Computed values

PET-OMAD-S+D3(BJ) (machine-learned potential) gives chalcopyrite AgGaS2 [I-42d] (-1% biaxial strain in the (001) plane) an atomic volume of 20.2 A^3/atom. Experiment gives unstrained AgGaS2 (I-42d) a volume of 21.30 Å³/atom (diffraction).
WC predicts that YGa2N3 [Immm] has a lowest Γ-point phonon frequency excluding acoustic modes (imaginary reported as negative) of -194.9 1/cm.